Simulation summary

formula; space group; system; method; remark; result; experimental value
orthorhombic MgZn₃Te₄; Amm2, #38; gold on the zinc site (site 2 of 2), 1 in 12; rMS-RPBEl; -; "calculated largest eigenvalue gap in the neighborhood of the Fermi level 1.168 eV; calculated ε(lowest unoccupied) − ε(highest occupied) 0.000 eV"; undoped MgZn3Te4 (alloy, F-43m): band gap = 2.4 eV (UV-vis-NIR transmittance)
(100) orthorhombic TaIr₅ surface; Cmmm, #65; 7.7 Å film; HSE06; -; calculated band gap 0.00 eV; -
hexagonal TiCrC; P6̄2m, #189; germanium on the carbon site (9-fold site), 1 in 9; BLYP; -; "density of states N(E) averaged over approximately EF ± 0.4 eV 0.746 states/eV per atom; spin polarisation in the vicinity of the Fermi level -12.60 %; total magnetic moment per cell 6.514 μ_B; maximum local spin moment 0.869 μ_B"; -
rhombohedral SrSc₂FeO₆; R3̄, #148; neutral missing scandium atom, 30-atom cell, from the pure elements; r2SCAN; doubtful; defect formation enthalpy ΔHf 7.07 eV; -
Zr3Ti2N5; I4/mmm; (001) surface, 11.1 Å film; r2SCAN; -; "average nearest-neighbor distance ⟨dNN⟩ 2.165 Å; vertical distance between the film's topmost and bottommost nuclei 8.910 Å; minimum atomic pair distance r_min 2.092 Å"; -
MgZr5Zn4; P4/mmm; (101) surface, 13.0 Å film; GAM; -; electron work function 3.74 eV; -
orthorhombic Pt₂PdAl; Fmmm, #69; -; r2SCAN+rVV10+SOC; -; density of states N(E) averaged over approximately EF ± 0.4 eV 0.533 states/eV per atom; -
orthorhombic Sn₂GeSi; I2₁2₁2₁, #24; antimony on the tin site (next to 2 Ge and 2 Sn), 1 in 16; HSE06; -; calculated ε(lowest unoccupied) − ε(highest occupied) 0.000 eV; -
gamma-InSe; -; lithium on the indium site (site 1 of 2), 12.5% Li; r2SCAN+D3(BJ); -; "calculated largest eigenvalue gap in the neighborhood of the Fermi level 0.245 eV; calculated ε(lowest unoccupied) − ε(highest occupied) 0.245 eV"; undoped InSe (γ, R3m): band gap = 1.25 eV (single crystal, 298 K, PL peak energy, exfoliated multilayer flake about 20 nm thick, photoluminescence)
tetragonal Sc₂Ag₃; I4/mmm, #139; neutral interstitial nitrogen atom, 25-atom cell, Sc-rich; HSE06; doubtful: it includes the strain energy of another functional's geometry; defect formation enthalpy ΔHf -1.44 eV; -
hexagonal NiCu₁₅; P6̄m2, #187; neutral missing copper atom (site 3 of 5), 48-atom cell, Cu-rich; HSE06; doubtful: it includes the strain energy of another functional's geometry; defect formation enthalpy ΔHf 1.17 eV; -
cubic V₆PdAl; Pm3̄, #200; -; HSE06; -; density of states N(E) averaged over approximately EF ± 0.4 eV 0.829 states/eV per atom; -
orthorhombic LaPd₂ZnHg; F222, #22; -; MACE-MPA-0 (machine-learned potential); -; bulk modulus K 74 GPa; -
rhombohedral Ba₃NiO₄; R3̄c, #167; -; BLYP; -; maximum local spin moment 1.235 μ_B; -
hexagonal CsIrS₂; P6₃/mmc, #194; neutral missing cesium atom, 32-atom cell; r2SCAN; -; "mean outward relaxation of the nearest neighbours around the defect 0.000 Å; greatest distance moved by any host atom 0.043 Å"; -
(010) monoclinic Mg₅VO₆ surface; C2/m, #12; 4.5 Å film; LDA+U+SOC; -; magnetic moment per atom 0.18 μB/atom; -
monoclinic ZrTiSe₄; P2/m, #10; sodium on the zirconium site, 1 in 4; r2SCAN+rVV10; -; density of states N(E) averaged over approximately EF ± 0.4 eV 0.248 states/eV per atom; -
rhombohedral Ti₃VTe₈; R3̄m, #166; neutral missing titanium atom, 24-atom cell; r2SCAN+D3(BJ); -; "mean outward relaxation of the nearest neighbours around the defect -0.030 Å; greatest distance moved by any host atom 0.988 Å"; -
hexagonal Ti₁₀Al₃Sb₃; P6̄2m, #189; tin on the antimony site, 1 in 6; SCAN+rVV10; doubtful: it includes the strain energy of another functional's geometry; substitutional energy 0.43 eV; -
Ca3Zn; Pnma; (010) surface, 9.9 Å film; PBEsol; -; surface energy per unit area 0.58 J m⁻²; -
AgZn2Ga; R3m; (11-20) surface, 8.7 Å film; optB86b-vdW; doubtful: it includes the strain energy of another functional's geometry; surface energy per unit area 0.90 J m⁻²; -
tetragonal CdHgSe₂; I4̄2d, #122; arsenic on the selenium site, 1 in 16; HSE06; -; "calculated largest eigenvalue gap in the neighborhood of the Fermi level 0.426 eV; calculated ε(lowest unoccupied) − ε(highest occupied) 0.000 eV"; -
(101̄0) trigonal TlNO₂ surface; P3₁21, #152; 6.4 Å film; HSE12s; doubtful: it includes the strain energy of another functional's geometry; surface energy per unit area 0.06 J m⁻²; -
Mg2CdHgTe4; P3m1; (11-20) surface, 4.6 Å film; HSE06; -; calculated band gap 3.00 eV; -